Computed values

Crystal; Space group; System; Theory; Atomic volume [Å³/atom]; experiment
Ta3AlC2; P63/mmc; -; revPBE; 13; volume = 13.32 Å³/atom (293 K, diffraction)
Mg2Bi; I4/mmm; -; DFT-LDA; 25; -
PdPtNi2O4; C2/m; -; MACE-MPA-0 (machine-learned potential); 11; -
InPb4Te5; I4/mmm; -3% uniaxial strain along [100]; r2SCAN meta-GGA; 34; -
kyanite (Al2SiO5); -; ε_[001] = +3%, uniaxial; PET-MAD-S 1.6 (machine-learned potential); 9; unstrained Al2SiO5 (P-1): volume = 9.19 Å³/atom (diffraction)
Mg5ZnO6; P31m; +1% biaxial strain in the (10-10) plane; rigid-ion Morse (force field); 12; -
Sr3ZrTi2O9; P4/mmm; -; PET-OMAD-S (machine-learned potential); 13; -
ordered Ge0.25Si0.75; P-4m2; biaxial ε∥ = +1.5%, (100) plane; Tersoff (force field); 21; -
RbKTiCl6; F-43m; ε_[001] = +1%, uniaxial; PET-OMAD-S (machine-learned potential); 26; -
graphite (carbon); P63/mmc; biaxial ε∥ = -1%, (0001) plane; r2SCAN+rVV10; 9; unstrained C (P63/mmc): volume = 8.82 Å³/atom (diffraction)
SrBeTiPb2; P4/nmm; -; PET-OMat-S (machine-learned potential); 25; -
t-tellurium; -; biaxial ε∥ = -2.25%, (0001) plane; PET-OMat-S+D3(BJ) (machine-learned potential); 32; unstrained Te (P3121): volume = 33.99 Å³/atom (diffraction)
Ga7P6As; Imm2; -2% uniaxial strain along [100]; DFT (PBE); 21; -
tungsten mononitride; P63mc; -; PET-MAD-S 1.6 (machine-learned potential); 12; WN (P-6m2): volume = 10.23 Å³/atom (diffraction)
RuMoCN; P63mc; -; DFT-LDA; 10; -
zinc-blende Si0.5Ge0.5; -; -; DFT-LDA; 21; -
MoPt5; Cm; +1% biaxial strain in the (001) plane; MACE-MPA-0 (machine-learned potential); 16; -
Sr2IrCrO6; P4/mmm; -; PBE+U; 12; -
ordered Ge1.5Si1.5N4; R3; biaxial ε∥ = -1.6%, (10-10) plane; DFT (PBEsol); 10; -
MoGa4; Immm; -; DFT (PBEsol); 17; -
GeSi2O6; C222; -1.5% uniaxial strain along [001]; PBE+D3(BJ); 15; -
Mo3FeN4; P2/m; ε_[010] = -3%, uniaxial; DFT (PBE); 10; -
Zn4SnSe5; R-3m; -; DFT (PBE); 21; -
SnSi11; Cm; -; DFT (PBE); 23; -